formula & space group & system & method & result & lab value \\
\hline
Sc4Hf2TlIn & P4/mmm & +0.75% biaxial strain in the (001) plane & r2SCAN & density of states N(E) averaged over approximately E_F ± 0.4 eV 0.946 states/eV per atom; ΔE vs. the undeformed cell 0.429 meV atom⁻¹; average in-plane stress (σ_xx + σ_yy)/2 (tensile > 0) 0.460 GPa & - \\
Gd2CuO4 & I4/mmm & at 2 GPa & PET-OMat-S (machine-learned potential) & atomic volume 12.8 Å3/atom & Gd2CuO4 (I4/mmm) at ambient pressure: volume 12.85 Å³/atom (diffraction) \\